DFT results

| formula | space group | system | method | result | observed |
|---|---|---|---|---|---|
| WZ AlAs | - | - | r2SCAN+rVV10 | lowest optical phonon at the zone centre (negative if imaginary) 75.34 cm⁻¹ | - |
| ordered Hf0.75Zr0.25O2 | P1 | -1.5% biaxial strain in the (001) plane | HSE06@PBE | calculated band gap 6.2 eV | - |
| Co3Pd | C2/m | on the lattice of Co3Cu | DFT (PBEsol) | density of states within about 0.2 eV of the Fermi level 1.006 states/eV per atom; mean Fermi velocity 3.065 10⁵ m/s; spin polarisation near the Fermi level -72.52 %; largest spin moment on one atom 1.710 μB | - |
| V3Co | Pm-3n | - | DFT (r2SCAN) | calculated band gap 0.0 eV | - |
| SnSi2Ge3 | Cm | - | MACE-MPA-0 (machine-learned potential) | energy of formation 0.1 eV per atom | - |
| RuO4 | C2/c | - | rev-vdW-DF2 | calculated band gap 2.3 eV | - |
| Sn2Si3C4Ge | P3m1 | -0.75% biaxial strain in the (0001) plane | DFT (PBEsol) | density of states within about 0.2 eV of the Fermi level 0.154 states/eV per atom | - |
| rocksalt AgBr | Fm-3m | - | GW (G0W0@PBE) | calculated band gap 1.8 eV | band gap = 2.5 eV (powder, UV-vis diffuse reflectance) |
| MgAl2HfO6 | Imm2 | - | DFT (PBEsol) | volume 9 Å³ per atom | - |
| Bi2FeAlO6 | C2/m | - | PBE+U | density of states within about 0.2 eV of the Fermi level 0.027 states/eV per atom; spin polarisation near the Fermi level 37.91 % | - |
| GeO | - | freestanding sheet | WC | calculated smallest direct gap 2.134 eV | - |
| MgHgZn2Te4 | P-4m2 | - | DFT (PBEsol) | calculated band gap 0.6 eV | - |
| rocksalt CdS | Fm-3m | - | DFT (LDA) | longitudinal speed of sound in a polycrystal 4.832 km/s; transverse speed of sound in a polycrystal 2.537 km/s; elastic Debye temperature 316.7 K | CdS (P63mc): transverse speed of sound = 1.8 km/s (300 K); CdS (wurtzite, P63mc): longitudinal speed of sound = 4.24 km/s, Debye temperature = 219 K (0 K) |
| ZnTiCl6 | R-3 | - | PET-MAD-S 1.6 (machine-learned potential) | bulk modulus 33 GPa | - |
| AuAg3In2 | P-6m2 | - | DFT (PBEsol) | volume 18 Å³ per atom | - |
| CoWP | Pnma | -1% uniaxial strain along [010] | AM05 | density of states within about 0.4 eV of the Fermi level 0.619 states/eV per atom | - |